DFT results

Task: estimate the PBEsol+DMFT result for Gd3TiO [P-4m2, no. 115] (at the lattice parameters of Gd3ZrO).
Answer: largest persistent d-electron local moment in the paramagnet 0.657 μ_B, max. d-shell μ_inst 1.770 μ_B and ratio of the quasiparticle effective mass to the band mass 1.324

Task: estimate the PBEsol result for Nb2C [P-3m1, no. 164] ((10-10) in-plane biaxial strain of +0.8%).
Answer: average DOS within approximately ±0.2 eV of the Fermi level 0.424 states/eV per atom, mean magnitude of the group velocity on the Fermi surface 3.656 10⁵ m/s, total energy per atom referenced to zero strain 0.792 meV/atom and average in-plane stress (σxx + σyy)/2 (tensile > 0) 2.175 GPa

Task: estimate the r2SCAN result for SnGe [P6_3mc, no. 186] (+1% [0001] uniaxial strain).
Answer: calculated band gap 0.00 eV

Q: What does GFN1-xTB (tight binding) give for SiGe [P6_3mc, no. 186] (remark: without LO-TO splitting)?
A: The highest-frequency Γ mode without LO–TO splitting is 333 1/cm.
In experiments on Si0.5Ge0.5 (diamond-type random alloy, Fd-3m), the highest zone-centre phonon is 490 cm⁻¹ (film, 300 K, Raman scattering).